Calculated properties

Calculations on Ni2Si (Fm-3m, No. 225) with PBE yield a volume of 12.5 Å³/atom. In the lab, Ni2Si (P63/mmc) shows a volume of 10.51 Å³/atom (diffraction).

Calculations on MoCrSb4 (P2/m, No. 10) (-1% (001) biaxial strain) with PBEsol yield a volume of 22.2 Å³/atom.

Calculations on RuBiFe2O6 (R3) with r2SCAN yield a density of states within about 0.2 eV of the Fermi level of 0.188 states/eV per atom, a spin polarisation near the Fermi level of -81.05 % and a largest spin moment on one atom of 3.900 μB.

Calculations on SnAsGe2 (Pmm2, No. 25) with PET-OMat-S (machine-learned potential) yield a volume of 22.1 Å³/atom.

With r2SCAN, we obtain for Hf8Mo4CN3 (P-3m1, No. 164) a volume of 15.6 Å³/atom.

Calculations on GaSnS2 (R-3m, No. 166) (at 7.5 gigapascals) with PBEsol yield a density of states within about 0.2 eV of the Fermi level of 0.388 states/eV per atom and a mean Fermi velocity of 6.507 10⁵ m/s.

With r2SCAN, we obtain for an isolated sheet of CaH2O2 (in-plane ε_xx = ε_yy = +3%) an ionization potential of 5.23 eV.

Calculations on phenacite-type Ge3N4 (relaxed from P63/m) with PBEsol yield a volume of 12.4 Å³/atom.

With PET-OMat-S (machine-learned potential), we obtain for Cd2SSe (P4/mmm) (at 8 GPa) a volume of 20.2 Å³/atom.

Calculations on an isolated sheet of GeBi2Te4 with HSE06@PBE (remark: doubtful) yield an electron affinity of 4.13 eV.

With LDA, we obtain for anatase TiO2 (+2% [001] uniaxial strain) an energy relative to the unstrained cell of 1.327 meV/atom and a uniaxial stress, positive in tension of 2.095 GPa.

With PBEsol, we obtain for MnZnS2 (Cm) a mean distance from the S site to its 4 nearest neighbours of 2.333 Å.